Computed values

Crystal, Space group, System, Functional, Remark, Result, expt.
boehmite (AlHO2), "Cmc2_1, No. 36", biaxially strained by +0.8% in the (010) plane, PBE+D3(BJ), -, lattice parameter a 2.898 Å; cell parameter along the b axis 11.85 Å; unit-cell parameter c 3.750 Å, "AlHO2 (Cmc21): a = 2.876, b = 12.24, c = 3.709 Å (diffraction, on the paper's own axes)"
NiFe, Pmma, -, PET-OMat-S (machine-learned potential), -, cell volume per atom 11 Å^3/atom, NiFe (P4/mmm): volume 11.49 Å³/atom (diffraction)
rhombohedral GeSe, "R3m, No. 160", "atomically thin sheet, 2-layer stack", vdW-DF-C09, -, calculated band gap 1.0 eV, "GeSe (Pnma): band gap 1.26 eV (nanostructure, 4 layers, diffuse reflectance)"
monoclinic GeHf3O8, "C2, No. 5", "neutral vacancy on the Hf sublattice (site 1 of 2), 24 atoms/cell", DFT (PBEsol), -, calculated largest gap near E_F 2.695 eV; calculated energy of the lowest unoccupied state relative to the highest occupied state 0.071 eV, -
orthorhombic BrCs3I2, "Cmmm, No. 65", -, DFT (PBEsol), -, lowest ω_opt(Γ) (< 0 if imaginary) 32.20 cm⁻¹, -
trigonal ordered Sn0.0625Ge0.8125Si0.125, "P3m1, No. 156", "substitutional In impurity at the Ge site (site 8 of 13), on 1 of 39 sublattice sites", r2SCAN meta-GGA, doubtful, total magnetization of the cell 0.101 μ_B; largest single-site spin moment (m_max) 0.006 μ_B, -
TiPdSi2, Pmn21, "neutral Pd-on-Ti antisite, 32-atom cell, from the pure elements", DFT (PBEsol), -, energy of formation 1.3 eV, -
monoclinic ordered Ge0.25Si0.75 (100), "P2/m, No. 10", "H-passivated thin film, t = 19.2 Å", HSE06@PBE, -, ionization potential (IP) 4.9 eV, -